According to DFT (LDA), an ultrathin sheet of HfTiSSe3 has a computed band gap of 0.00 eV. Experiment gives Ba2ZrTiO6 (alloy, Pm-3m) a band gap of 3.3 eV (diffuse reflectance). According to GW (G0W0 from PBE), Ba2ZrTiO6 in Fm-3m has a computed band gap of 3.92 eV.